Simulation summary

RaZnPF(101) surface in P4/nmm, #129, 7.6 Å film | r²SCAN | theoretical smallest direct gap 1.480 eV
Be2Zn3Se5 in R3m, (11-20) surface, 3.8 Å film | sX-LDA | theoretical smallest direct gap 3.642 eV
gamma-TeO2(100) surface, 6.4 Å film | r²SCAN | theoretical smallest direct gap 2.971 eV [lab value: bulk TeO2 (alpha-TeO2 (paratellurite), P41212): smallest direct gap 3.79 eV (powder, diffuse reflectance spectroscopy)]
ordered Sn0.5Ge0.5Se2 in P-42c, #112 | HSE06 | theoretical smallest direct gap 1.497 eV
Zr2Sn2S7Se in Pm, #6, two-dimensional structure, 1 layer | HSE12 | theoretical smallest direct gap 1.499 eV
PtSSe in R-3m, #166, two-dimensional structure, 2 layers | rVV10 | theoretical smallest direct gap 1.256 eV
AlP3 in R-3m, (10-11) surface, 10.2 Å film | HSE06 | theoretical smallest direct gap 1.509 eV
Cu2GeS2Se in Imm2, (010) surface, 16.8 Å film | HISS | theoretical smallest direct gap 1.181 eV
MgHgS2 in Pna21, (010) surface, 12.2 Å film | r²SCAN | theoretical smallest direct gap 2.192 eV
In2SiS2Se in P-1, #2 | HSE06 | theoretical smallest direct gap 2.043 eV
CdSn4Te5(100) surface in I4, #79, 9.8 Å film | r²SCAN | theoretical smallest direct gap 0.740 eV
CdHg4STe4(100) surface in Imm2, #44, 6.8 Å film | r²SCAN | theoretical smallest direct gap 1.188 eV
Al3B5N5P3 in Cm, #8, two-dimensional structure, 1 layer | HSEsol | theoretical smallest direct gap 2.933 eV | hole eff. mass (directional harmonic avg.) 0.307 m₀
HgZnSSe in Pm | HSE06 | theoretical smallest direct gap 0.982 eV
Cd2STe in R3m | LAK | theoretical smallest direct gap 0.627 eV
arsenopyrite-type FeAsSe(010) surface, 8.7 Å film | HISS | theoretical smallest direct gap 1.180 eV [lab value: bulk FeAsSe (P21/c): band gap 0.6 eV (Arrhenius slope of resistivity)]